Benchmark for NbGe2 (P6422)

Lattice constant a
- calculated, r²SCAN: 4.98 Å
- expt.: 4.973 Å (single crystal, single-crystal X-ray diffraction)
- expt.: 4.977 Å (C40)

Band gap
- calculated, WC+SOC: 0.00 eV
- calculated, HSE12: 0.00 eV
- calculated, r²SCAN: 0.00 eV
- calculated, HSE06: 0.00 eV
- calculated, PBEsol: 0.00 eV
- calculated, OFR2: 0.00 eV
- calculated, r2SCAN+SOC: 0.00 eV
- calculated, PBEsol+DMFT: 0.00 eV
- expt.: 0 eV (a metal, no gap)

Lattice constant c
- calculated, r²SCAN: 6.775 Å
- expt.: 6.781 Å (CrSi2 type)